Simulation summary

Compound  Space group  Case  Method  Remark  Result  observed
ordered Sn₀.₅Si₀.₅O₂  Pmn2₁, no. 31  33% unlike-species pairs, Pm ordering  DFT-HSE06  doubtful: it includes the strain energy of another functional's geometry  ΔE relative to the Pmn21 configuration -0.014 meV atom⁻¹  -
Ti₈CN₃  C222, no. 21  +1% biaxial strain parallel to (001)  PET-MAD-S 1.6 (machine-learned potential)  -  volume 13 Å^3/atom  -
ordered W₀.₂₅Mo₀.₇₅S₂  Cm, no. 8  uniaxially strained by -2% along [010]  vdW-DF-cx  -  calculated electronic band gap 0.8 eV  -
zinc-blende cadmium(II) telluride  -  uniaxially strained by +0.5% along [001]  DFT-PBE  -  volume 36 Å^3/atom  unstrained CdTe (F-43m): volume = 34.01 Å³/atom (diffraction)
Ba₂H₃NO₆  P6̄2m, no. 189  lattice fixed to that of Sr₂H₃NO₆  TASK  doubtful: the differences between the cells may be largely numerical noise or rounding  effective mass of electrons 2.22 m₀  -
SiO₂ (silicon(IV) oxide)  P6₃22, no. 182  +2.4% (0001) biaxial strain, out-of-plane dimension fixed  non-SCC DFTB (tight binding)  without LO-TO splitting  highest optical phonon frequency at Γ 1232 1/cm  unstrained SiO2 (rutile (stishovite), P42/mnm): highest zone-centre phonon = 967 cm⁻¹ (Raman scattering)
PtCo₂Ni  P3m1, no. 156  -  DFT-PBEsol  -  enthalpy of formation 0.0 eV/atom  -
CH  P3̄m1, no. 164  -  PBE+D3(BJ)  -  lowest q = 0 optical phonon frequency ν_opt (minus sign if imaginary) 1124 1/cm; ⟨ε∞⟩ 3.498  -
Cu₂O (red copper oxide)  Pn3̄m, no. 224  6 GPa  PBE+U  -  calculated electronic band gap 0.8 eV  Cu2O (cubic, Pn-3m) at ambient pressure: band gap = 2.17 eV (298 K)
Ba₃Zr₂TiO₉  P4/mmm, no. 123  uniaxially strained by +0.5% along [110]  MACE-MPA-0 (machine-learned potential)  -  strain energy 0.254 meV atom⁻¹; uniaxial stress (tension positive) 1.112 GPa  -
Nb₃WC₂  Cm, no. 8  -  DFT-PBE  -  density of states within about 0.2 eV of the Fermi energy 0.392 states/eV per atom  -
cementite-type trinickel carbide  -  uniaxially strained by +2.4% along [001]  DFT-r2SCAN  -  a-axis length 4.859 Å; b-axis length 6.656 Å; c-axis lattice parameter 4.538 Å; density 8.512 g/cm³; ⟨dNN⟩ 1.929 Å; minimum first-shell distance around Ni 1.916 Å  unstrained Ni3C (R-3c): density = 7.957 g/cm³ (298 K)
In₂Ge₂O₅  P3̄m1, no. 164  -  DFT-r2SCAN  -  calculated direct band gap 0.664 eV  -
NaAgVF₆  P1, no. 1  -  PBE+U  -  a-axis length 5.361 Å; b-axis length 9.449 Å; c-axis lattice parameter 9.468 Å  -
MgInAlO₄  Imma, no. 74  -  r²SCAN+D3(BJ)  -  harmonic mean of the directional hole effective masses 1.424 m₀  -
Ni  Im-3m  -  DFT (LDA)  doubtful: the cell is unstable against strain in DFT  single-crystal elastic constant C11 205.9 GPa; single-crystal elastic constant C12 252.7 GPa; single-crystal elastic constant C44 176.8 GPa  -
GaAlSb2  R3m  -0.75% uniaxial strain along [0001]  HSE06@PBE  -  calculated electronic band gap 0.8 eV  -
CuZnSn2O6  R3  at 4 GPa  DFT-PBEsol  -  net magnetic moment μ 0.1 μB per atom  -
GaGeSiO₆  P2, no. 3  +1.5% (010) biaxial strain, out-of-plane dimension fixed  DFT (LDA)  -  calculated electronic band gap 0.0 eV  -
BaMn₂Bi₂  I4/mmm, no. 139  +2.4% biaxial strain parallel to (100)  DFT-PBEsol  -  c-axis lattice parameter 14.49 Å; density 7.857 g/cm³; ⟨dNN⟩ 2.947 Å; minimum first-shell distance around Mn 2.765 Å; largest Mn–ligand distance in the first coordination shell 3.117 Å; lattice strain Δd/d0 of the (100) planes -1.634 %  unstrained BaMn2Bi2 (ThCr2Si2-type tetragonal, I4/mmm): a = 4.49, c = 14.687 Å (300 K, powder XRD)
spinel magnesium gallium oxide  Fd3̄m, no. 227  -  mBJ  -  effective mass of electrons 0.39 m₀  -
Sr3ZrTi2O9  P-3m1  -0.75% biaxial strain in the (11-20) plane  GLLB-SC  -  calculated electronic band gap 4.5 eV  -
Hf₂ZrS₆  C2/m, no. 12  +1% biaxial strain parallel to (001)  HSE06@PBE  -  calculated direct band gap 1.951 eV  -
antifluorite magnesium methanide  -  -  DFT-r2SCAN  without LO-TO splitting  highest optical phonon frequency at Γ 419 1/cm  -